Computed values

GeBiSbTe4 (R3m, No. 160) by r2SCAN (remark: doubtful: it includes the strain energy of another functional's geometry) => E_form -0.13 eV per atom
rock-salt SnTe (Fm-3m, No. 225) by LDA (remark: doubtful: it includes the strain energy of another functional's geometry) => E_form -0.24 eV per atom [measured: formation enthalpy -61.2 kJ/mol (NaCl structure (B1), 298 K)]
Rh2SiGe (Pmc21, No. 26) by PET-OMAD-S (machine-learned potential) => E_form -0.73 eV per atom
Cd2SSe (R3m, No. 160) by PET-OMAD-S+D3(BJ) (machine-learned potential) => E_form -0.57 eV per atom
Sn2GeSSe5 (Cm, No. 8) by PET-OMat-S+D3(BJ) (machine-learned potential) => E_form -0.32 eV per atom
ZnCl2 (Pna21) by MACE-MPA-0 (machine-learned potential) => E_form -1.28 eV per atom [measured: formation enthalpy -415.1 kJ/mol (at 298 K)]
BaSr3BiSb (Imm2, No. 44) by LDA => E_form -0.93 eV per atom
LiZrNbCu (Pmm2, No. 25) by PBE => E_form 0.19 eV per atom
NbMoB4 (P6/mmm, No. 191) by PBEsol => E_form -0.57 eV per atom
BaSn5 (P6/mmm, No. 191) by rVV10 (remark: doubtful: it includes the strain energy of another functional's geometry) => E_form -0.31 eV per atom
BiSb3Se2Te4 (Cm, No. 8) by PBE+D3(BJ) => E_form -0.18 eV per atom
Co2GeSi (P21, No. 4) by SevenNet-l3i5 (machine-learned potential) => E_form -0.42 eV per atom
Sn4SeS7 (R3m, No. 160) by PBE (remark: doubtful: it includes the strain energy of another functional's geometry) => E_form -0.29 eV per atom
Sb4SeS3I4 (Pm) by PBE+D3(BJ) => E_form -0.54 eV per atom
SnSi3C4 (P-43m) by PBEsol => E_form 0.07 eV per atom
BaSrSnTiO6 (Pmmm) by MACE-MPA-0 (machine-learned potential) => E_form -2.78 eV per atom
MgHf2N3I (P4/mmm, No. 123) by PBE => E_form -1.25 eV per atom
LiAgCl2 (Pmmn, No. 59) by PBEsol => E_form -1.14 eV per atom
Sn2SeS3 (R-3m, No. 166) by PET-OMAD-S (machine-learned potential) => E_form -0.41 eV per atom
BaSrZrSnO6 (I4/mmm) by r2SCAN => E_form -3.02 eV per atom
Al4TeSeSO, sheet by PBEsol => E_form -0.91 eV per atom
Ta2PdS6, 2D sheet by PBEsol => E_form -0.89 eV per atom
CaI2 (Pnnm) by PET-MAD-S 1.6 (machine-learned potential) => E_form -1.99 eV per atom [measured: CaI2 (P-3m1): formation enthalpy -533.5 kJ/mol (single crystal, 298 K)]
Ta5NbS4O4 (Pm, No. 6) by PBE => E_form -1.36 eV per atom
MgIn2N2 (R-3m, No. 166) by SevenNet-l3i5 (machine-learned potential) => E_form -0.18 eV per atom
WSiGe (Pmmn) by PET-MAD-S 1.6 (machine-learned potential) => E_form -0.07 eV per atom
HfTi3O8 (Immm, No. 71) by MACE-MPA-0 (machine-learned potential) => E_form -3.30 eV per atom
WMo3Pt2Ag2 (Pm, No. 6) by rev-vdW-DF2 (remark: doubtful: it includes the strain energy of another functional's geometry) => E_form 0.21 eV per atom
HfW2GeO8 (Immm, No. 71) by TPSS (remark: doubtful: it includes the strain energy of another functional's geometry) => E_form -2.13 eV per atom
Mg2NiZnSn2 (R3m, No. 160) by PBEsol => E_form -0.24 eV per atom
Al2NP (R3m, No. 160) by MACE-MPA-0+D3(BJ) (machine-learned potential) => E_form -0.81 eV per atom
SnGeO4 (I41md, No. 109) by PBE+D3 (remark: doubtful: it includes the strain energy of another functional's geometry) => E_form -1.50 eV per atom